crystal, symmetry, lab value, method, remark, result
rock-salt CaO, Fm-3m, "a = 4.811 Å (fcc, 298 K)", revPBE+D3, -, unit-cell parameter a 4.782 Å
cubic calcium titanium trioxide, Pm-3m, "CaTiO3 (perovskite, Pnma): band gap = 3.49 eV (commercial sample)", HSEsol, -, calculated band gap 3.41 eV
rock-salt caesium fluoride, Fm-3m, C44 = 7.58 GPa (rocksalt), rev-vdW-DF2, -, elastic modulus C33 51.8 GPa; elastic modulus C44 7.1 GPa; elastic modulus C66 7.1 GPa
γ-CuI, F-43m, volume = 27.74 Å³/atom (diffraction), GGA-PBEsol, -, average volume per atom 26.2 Å³ per atom
Ti3AlC2, P63/mmc, -, r2SCAN-L, -, average volume per atom 12.6 Å³ per atom
zero-dimensional perovskite tetracesium lead hexabromide, R-3c, -, revPBE, the highest polar mode's, ω_TO(Γ) 89.4 cm⁻¹
CsCdInTe3, C2/c, "volume = 39.58 Å³/atom (293 K, diffraction)", RPBE, -, average volume per atom 45.5 Å³ per atom
tetragonal ThOTe (thorium oxide telluride), P4/nmm, -, HSE, it relaxed far from the starting structure, formation energy per atom -2.81 eV/atom
orthorhombic RbCuZrS3, Cmcm, -, PBE+D3, -, average volume per atom 21.9 Å³ per atom
tetragonal Cs2Ag2TiS4, P42/mcm, -, r²SCAN, -, formation energy per atom -1.20 eV/atom
spinel mercury thiochromite, -, optical gap = 1.4 eV (optical absorption edge), r2SCAN0, -, calculated band gap 1.95 eV
tetragonal zinc(II) fluoride, -, "highest zone-centre phonon = 522 cm⁻¹ (rutile, single crystal, B2g, Raman)", HSE, without LO-TO splitting, highest phonon wavenumber at q = 0 (without LO–TO splitting) 511 cm⁻¹